Calculated properties

Calculations on Na2TaNbO6 in Fm-3m (at 12 GPa) with HSEsol yield a theoretical energy band gap of 3.32 eV. With revPBE, we obtain for AlGa2P3 in P3m1 (at the lattice parameters of Ga2AlAs3) a theoretical energy band gap of 0.98 eV. Calculations on cubic BaO3Zr with HSEsol yield a theoretical energy band gap of 4.64 eV. In experiments on it, the optical gap is 4.76 eV (assuming an indirect gap, at an unstated temperature, from a Tauc plot of transmission, on a single crystal). Calculations on OS3Zn4 in Cm (under biaxial strain of -1.2% in the (010) plane) with HSE06@PBE yield a theoretical energy band gap of 1.92 eV. Calculations on willemite-II Si3N4 in I-43d (at 20 GPa) with GFN1-xTB (tight binding) yield a theoretical energy band gap of 4.84 eV. In the lab, Si3N4 (amorphous) at ambient pressure shows a band gap of 5.0 eV (298 K). With DFT-LDA, we obtain for S8TaW3 in Cm a theoretical energy band gap of 0.00 eV. Calculations on Ti2ZrNbGe2Si6 in C222 (+1.6% biaxial strain in the (010) plane) with DFT (PBEsol) yield a theoretical energy band gap of 0.00 eV. Calculations on InN4ScY2 in Cm (under biaxial strain of +2% in the (001) plane) with PBE0+D3(BJ)-ATM yield a theoretical energy band gap of 2.72 eV. Calculations on Al2AsP in R3m (+1% biaxial strain in the (11-20) plane) with PBE0 yield a theoretical energy band gap of 2.59 eV. Calculations on rhombohedral K2O3Sn2 with HSE06@PBE yield a theoretical energy band gap of 1.89 eV. With DFT (PBE), we obtain for ordered WSe0.5Te1.5 in P3m1 (uniaxial ε_[11-20] = +2.4%, ε_⊥ = 0) a theoretical energy band gap of 0.60 eV. Calculations on Ba3SeTe2 in P-6m2 (P-6m2-ordered, unlike-pair fraction 38%) with HSE06 hybrid DFT yield a theoretical energy band gap of 2.50 eV.